orthorhombic ordered Ba$_{0.75}$Ca$_{0.25}$Se [Cmmm] was studied in HSE06, where its calculated direct band gap equals 2.830 eV.
Within HSE06, monoclinic CaK$_{2}$Cl$_{4}$ [C2/m] is found to have a calculated direct band gap of 6.378 eV, a VRH shear modulus G of 9.56 GPa, a VRH-averaged elastic modulus E of 24.08 GPa, a polycrystalline Poisson's ratio ν (Hill average) of 0.259, a speed of sound (longitudinal, polycrystalline) of 3.773 km s⁻¹ and a speed of sound (shear waves, polycrystal) of 2.153 km s⁻¹.
Within rev-vdW-DF2, CuPt-type In$_{0.5}$Al$_{0.5}$P is found to have a calculated direct band gap of 1.461 eV. Measurements on In0.5Al0.5P (alloy, F-43m) find a smallest direct gap of 2.61 eV (film, 6e+17 carriers per cm³, p-type cladding layer in laser structure, photoreflectance).
ScIn2AlN4 [P2/m] was studied in TM, where its calculated direct band gap equals 1.447 eV.
tetragonal MgCs$_{2}$H$_{4}$ [I4/mmm] (biaxial ε$_{∥}$ = +2.4%, (100) plane) was studied in HSE06, where its calculated direct band gap equals 4.164 eV.
BaMgSbF [P4/nmm] was studied in DD-r2SCANH, where its calculated direct band gap equals 2.164 eV.
CsRbTe [P4/nmm] (+1.5% biaxial strain in the (001) plane) was studied in r2SCAN, where its calculated direct band gap equals 2.244 eV.
cubic Ag$_{3}$SO$_{4}$F [P$\bar{4}$3m] (uniaxially strained by -3% along [110]) was studied in r2SCAN, where its calculated direct band gap equals 2.209 eV.
Within HSE06, monoclinic Ga$_{2}$Ba$_{2}$O$_{5}$ [C2/m] (lattice parameters set to Ba$_{2}$In$_{2}$O$_{5}$ values) is found to have a calculated direct band gap of 3.131 eV.
Within HSE06, rhombohedral ordered AlP$_{0.8}$Sb$_{0.2}$ [R3m] (lattice parameters set to Al$_{5}$As$_{4}$Sb values) is found to have a calculated direct band gap of 1.260 eV.
Within HISS, orthorhombic SnLi$_{2}$K$_{2}$Te$_{4}$ [Fmm2] (under biaxial strain of +3.6% in the (001) plane, other dimensions fixed) is found to have a calculated direct band gap of 2.318 eV.
Within PBEsol, CaMg2Sb2 [P-3m1] (+1.5% uniaxial strain along [11-20]) is found to have a calculated direct band gap of 1.252 eV.
Within HSE12s, hexagonal GaKGe [P6$_{3}$/mmc] (lattice parameters set to KGaSi values) is found to have a calculated direct band gap of 0.980 eV.
Within HSE06, hexagonal ordered KSe$_{0.5}$S$_{0.5}$ [P6$_{3}$mc] (biaxial ε$_{∥}$ = +1.5%, (0001) plane) is found to have a calculated direct band gap of 2.191 eV.
Within HSE06, Na2SrSiO4 [I-42m] is found to have a calculated direct band gap of 6.122 eV.
Within HSE06, α-ZnP$_{2}$ [P4$_{3}$2$_{1}$2] (uniaxially strained by -1.5% along [001]) is found to have a calculated direct band gap of 2.184 eV. Measurements on unstrained ZnP2 (P41212) find a smallest direct gap of 2.46 eV (optical spectra).
PdPbS4 [C2/m] was studied in LDA (remark: doubtful: the gap is so narrow that the bands may be crossed or inverted), where its calculated direct band gap equals 0.586 eV.
tetragonal AuKSe$_{2}$ [P4/mbm] was studied in PBEsol, where its calculated direct band gap equals 1.103 eV.
BaCa3Se4 [P4/mmm] (at 8 GPa) was studied in AM05, where its calculated direct band gap equals 1.622 eV.
monoclinic Rb$_{4}$HCl$_{2}$Br [P2/m] was studied in GW (G₀W₀@HSE06), where its calculated direct band gap equals 6.530 eV.
monoclinic ordered Cs$_{0.5}$K$_{0.5}$BeBr$_{3}$ [Cm] (biaxial ε$_{∥}$ = -0.75%, (100) plane) was studied in MN12-SX, where its calculated direct band gap equals 4.872 eV.
Within vdW-DF, trigonal ordered Cs$_{0.5}$K$_{0.5}$NaTe [P$\bar{3}$m1] is found to have a calculated direct band gap of 1.971 eV.
Na2LaBiSe4 [P2/m] was studied in HSE06, where its calculated direct band gap equals 2.455 eV.
rhombohedral BSiAsN$_{4}$ [R3] was studied in HSE06, where its calculated direct band gap equals 5.746 eV.
LiZn2GaO4 [I-42m] (on the lattice of LiZn2AlO4) was studied in evGW0@PBEsol, where its calculated direct band gap equals 4.130 eV.
tetragonal ordered AgBr$_{0.2}$I$_{0.8}$ [I4/mmm] (biaxial ε$_{∥}$ = +1%, (110) plane) was studied in PBEsol, where its calculated direct band gap equals 2.024 eV.
Within PBEsol, monoclinic SnKH [P2$_{1}$/m] is found to have a calculated direct band gap of 0.453 eV.
Within HSE06, cubic AuSr$_{2}$P [Fm$\bar{3}$m] is found to have a calculated direct band gap of 1.321 eV.
Within r2SCAN+D4, rhombohedral Sb$_{2}$Se$_{2}$Te [R$\bar{3}$m] (pressure: 6 GPa) (remark: doubtful: the gap is so narrow that the bands may be crossed or inverted) is found to have a calculated direct band gap of 0.211 eV.
monoclinic VAgO$_{3}$ [Cm] was studied in HSE06, where its calculated direct band gap equals 3.543 eV.
Within r2SCAN, tetragonal CaTl$_{2}$F$_{4}$ [I4/mmm] is found to have a calculated direct band gap of 4.339 eV.
hexagonal CdCaAsH [P6$_{3}$mc] (uniaxially strained by +1.5% along [11$\bar{2}$0]) was studied in B1WC, where its calculated direct band gap equals 1.965 eV, its ΔE vs. the undeformed cell equals 1.147 meV atom⁻¹ and its stress along the uniaxial loading direction (positive for tension) equals 1.302 GPa.